Calculated properties

## monoclinic HfSi3O8 (No. 12), nitrogen-on-oxygen substitution (site 2 of 3), 12.5% N doping
PW91 results
net spin moment of the cell: 1 μB
largest spin moment on one atom: 0.501 μB

## tetragonal HfTaB2 (110) (No. 123), 9.3 Å thick film
r2SCAN results
work function: 5.02 eV

## rhombohedral TiSnSi8C10 (No. 160)
PET-OMat-S+D3(BJ) (machine-learned potential) results
remark: doubtful: the cell and its end members may not have kept one structure
energy of mixing from SnSi4C5 and TiSi4C5 in the R3m structure: 2.718 meV/atom

## trigonal Al5GaN6 (10-10) (No. 157), 14.1 Å thick film
HSE06@PBE results
electron affinity: 2.53 eV

## AgPb4O4Cl (P4/n)
rev-vdW-DF2 results
volume: 21.4 Å³/atom
expt.: volume = 21.02 Å³/atom (diffraction)

## orthorhombic Al4PAs3 (No. 38), neutral vacancy on the aluminum sublattice (next to 2 As and 2 P), 32 atoms per supercell, pure elements as reference
PBEsol results
formation energy: 4.51 eV

## monoclinic CdZn3SO3 (No. 6), gallium-on-cadmium substitution, 1 in every 4, with +1.5% equibiaxial strain parallel to (001) in the ordered crystal's frame
r2SCAN+D4 results
remark: doubtful: it includes the strain energy of another functional's geometry
substitution energy: -0.50 eV

## Mg2SnPCl3 (P4/mmm)
LDA results
density of states within about 0.4 eV of the Fermi level: 0.131 states/eV per atom

## SnS2 (tin(IV) sulfide), neutral tin-on-sulfur antisite in a sheet, Sn-rich case, periodic cell with 36 atoms
PBEsol results
formation energy: 2.00 eV

## trigonal ScGa2AlN4 (No. 156)
r2SCAN results
volume: 11.9 Å³/atom

## triclinic La9Pd2Pt4 (No. 1)
PBEsol results
volume: 26.7 Å³/atom

## monoclinic AlCl3 (aluminum trichloride) (No. 12)
r2SCAN+D3(BJ) results
lattice constant a: 5.912 Å
lattice constant b: 10.23 Å
lattice constant c: 6.111 Å
density: 2.524 g/cm³
mean distance to the nearest neighbour: 2.317 Å
β of the conventional cell: 108.4 °
expt.: a = 5.914, b = 10.234, c = 6.148 Å (diffraction structure refinement, on the paper's own axes), density = 2.44 g/cm³ (given as relative density)

## NaCl-type lutetium mononitride (001), 4.7 Å thick film
HSE06@PBE results
theoretical band gap: 1.71 eV
expt.: bulk LuN (rock-salt, Fm-3m): band gap = 1.55 eV

## orthorhombic PdNiGeSi (100) (No. 31), 6.8 Å thick film
PBEsol results
mean distance to the nearest neighbour: 2.319 Å
distance between the film's outermost nuclei: 5.210 Å
shortest distance between two atoms: 2.259 Å

## cubic NiZrF6 (No. 225), aluminum-on-nickel substitution, site fraction 1/4
r2SCAN+rVV10 results
net spin moment of the cell: 5 μB
largest spin moment on one atom: 1.515 μB

## Hf3ZrSe8 (C2/m)
r2SCAN+D3(BJ) results
formation energy: -1.57 eV/atom

## triclinic In4Te3S3 (No. 1)
SevenNet-0+D3(BJ) (machine-learned potential) results
volume: 29.5 Å³/atom

## HfSe2, sheet
r2SCAN+rVV10 results
electron affinity: 4.96 eV

## rhombohedral ScSbSe2Te (No. 160)
PBE+D3(BJ) results
remark: without LO-TO splitting
highest zone-center phonon: 254 cm-1

## tetragonal MgCd2ZnTe4 (No. 82)
PBE results
formation energy: -0.55 eV/atom

## hexagonal graphite (carbon), neutral hydrogen interstitial defect, supercell of 36 atoms
SCC-DFTB+LJ (tight binding) results
remark: doubtful: the moment doesn't fit the electron count, so bands are partly filled on this k-mesh
net spin moment of the cell: 0.503 μB
largest spin moment on one atom: 0.075 μB

## rhombohedral PbSnSTe (No. 160)
PBE results
remark: without LO-TO splitting
highest zone-center phonon: 160 cm-1

## tetragonal Ti2AgCu (110) (No. 99), 4.5 Å thick film
PBE results
work function: 4.15 eV

## Cd5ZnS5Se (P2), Cl substituting for S (site 2 of 3), 1 in 10
PBE+D3(BJ) results
theoretical widest gap near the Fermi level: 1.028 eV
theoretical gap between filled and empty levels: 0.000 eV

## rhombohedral ScSbSeTe2 (No. 160)
PET-MAD-S 1.6+D3(BJ) (machine-learned potential) results
volume: 29.0 Å³/atom

## ZnSe, (110) film, about 10 Å thick, with S for the outermost Se
PBE+D3 results
electron affinity: 3.78 eV

## orthorhombic W3MoSi8 (010) (No. 65), 3.9 Å thick film
r2SCAN results
work function: 4.53 eV

## Sr3CaCd4Br16, sheet
LDA results
electron affinity: 4.58 eV

## orthorhombic Ge2SiN4 (No. 74)
PBE+D3 results
theoretical widest gap near the Fermi level: 2.340 eV
theoretical gap between filled and empty levels: 2.340 eV

## orthorhombic NiCuAl2 (100) (No. 44), 8.2 Å thick film
LDA results
remark: doubtful: it includes the strain energy of another functional's geometry
surface energy: 1.64 J/m2

## rhombohedral Li2NbBiO6 (No. 146)
PBE results
density: 5.547 g/cm³
mean distance to the nearest neighbour: 2.030 Å
lattice constant a: 5.405 Å
lattice constant c: 14.62 Å
mean distance from Nb to its 3 nearest neighbours: 1.909 Å
mean distance from Bi to its 3 nearest neighbours: 2.088 Å

## KMgZn3AsO3 (Amm2)
PBE results
formation energy: -1.12 eV/atom